At the HSEsol+SOC level, orthorhombic BaAsF (space group Cmcm) shows a computed VBM–CBM gap of 0.00 eV.

According to evGW0@PBEsol, monoclinic C2Cl4S2 (space group P21/c) (P = 1.5 GPa) has a computed VBM–CBM gap of 5.22 eV.

According to HSE06, Cu5Sn (space group R32) (on the lattice of Cu5Ge) has a computed VBM–CBM gap of 0.00 eV. Measurements on unstrained Cu5Sn (phase not stated) find a band gap of 0 eV (metallic, no gap).

According to HSE06+D3(BJ), tetragonal LiH2N (space group P-421m) has a computed VBM–CBM gap of 5.33 eV.

According to mTASK, orthorhombic CsKTlTaSe4 (space group I222) has a computed VBM–CBM gap of 3.54 eV.

According to HSE06, monoclinic Fr2Li3I2Br3 (space group C2/m) has a computed VBM–CBM gap of 5.00 eV.

According to HSE06, monoclinic Zn6TeS4Se (space group Cm) has a computed VBM–CBM gap of 2.87 eV.

According to r2SCAN, trigonal Cd4Hg2STe5 (space group P3m1) ((0001) biaxial strain, ε = -1%) has a computed VBM–CBM gap of 0.00 eV.

According to PBEsol, monoclinic Ca2V2O7 (space group C2/m) has a computed VBM–CBM gap of 3.19 eV. In experiments on Ca2V2O7 (P-1), the band gap is 2.67 eV (powder, UV-visible absorption edge).

At the WC level, tetragonal GeHf2SiSb2 (space group P-4m2) shows a computed VBM–CBM gap of 0.00 eV.

At the HSE06 level, monoclinic MgSn4Se5 (space group C2/m) (with the lattice vectors of MgPb4Se5) shows a computed VBM–CBM gap of 0.50 eV.

At the HSEsol level, tetragonal MoAl (space group P4/mmm) shows a computed VBM–CBM gap of 0.00 eV.

According to evGW0@r2SCAN, monoclinic YScAl2N4 (space group P2/m) has a computed VBM–CBM gap of 1.72 eV.

According to RS-DDH, Cd2SeTe (space group I-42d) (at 1 GPa) has a computed VBM–CBM gap of 1.48 eV.

At the HSE06 level, tetragonal MgNa2SiSe4 (space group I-42m) shows a computed VBM–CBM gap of 2.45 eV.

At the GAM level, tetragonal CaN2 (space group I4/mmm) (with the lattice vectors of SrN2) shows a computed VBM–CBM gap of 0.00 eV.

At the HSE06 level, tetragonal AgAl7 (space group P4/mmm) shows a computed VBM–CBM gap of 0.00 eV.

At the WC level, triclinic Sr3Hf3Sb2P4 (space group P-1) (with the lattice vectors of Ba3Hf3Sb2P4) shows a computed VBM–CBM gap of 0.00 eV.

According to HSE06, tetragonal LaMo2B2N (space group I4/mmm) has a computed VBM–CBM gap of 0.00 eV.

According to MS2, orthorhombic In4NAs3 (space group Amm2) (-2.25% biaxial strain parallel to (001), zero out-of-plane strain) has a computed VBM–CBM gap of 0.00 eV.

At the HISS level, SrGeF (space group R-3m) shows a computed VBM–CBM gap of 1.34 eV.

At the PBEsol+DMFT level, rhombohedral CdTiO3 (space group R3c) shows a computed VBM–CBM gap of 3.96 eV. In the lab, CdTiO3 (phase not stated) shows a band gap of 2.8 eV.

According to AK13, rhombohedral Pb2TeI2 (space group R-3m) has a computed VBM–CBM gap of 2.51 eV.

At the DD-PBE0 level, orthorhombic Cu2MnZrTe4 (space group Fmm2) shows a computed VBM–CBM gap of 1.03 eV.